According to r2SCAN, Ti2TaNbC4 (Pmm2) has an energy of formation of -0.9 eV/atom.
According to r²SCAN+D3(BJ), AsSeI (P21/m) has a volume of 30 Å³/atom. In experiments on AsSeI (P21/c), the volume is 30.09 Å³/atom (diffraction).
According to MGGAC, PtSeSO8 (Cm) (+0.8% biaxial strain in the (010) plane) has a calculated smallest direct gap of 2.817 eV.
According to r2SCAN, YNi3Cu2 (P6/mmm) (-0.75% biaxial strain in the (0001) plane) has a density of states within about 0.2 eV of the Fermi level of 0.642 states/eV per atom, an energy relative to the unstrained cell of 1.317 meV/atom and a mean in-plane stress, positive in tension of -2.156 GPa.
According to HSE06, VAg3Cu2 (P4/mmm) (remark: not the ground state; doubtful) has a calculated band gap of 0.0 eV.
According to PBEsol, rhombohedral GaVF6 (R-3) has a bulk modulus of 33 GPa.
At the LDA level, orthorhombic Hf3BN2 (Immm) (-0.75% biaxial strain in the (001) plane) shows a density of states within about 0.2 eV of the Fermi level of 0.241 states/eV per atom.
At the LDA level, cubic NbAlBa2O6 (Fm-3m) (at 1.5 GPa) shows a calculated smallest direct gap of 2.988 eV.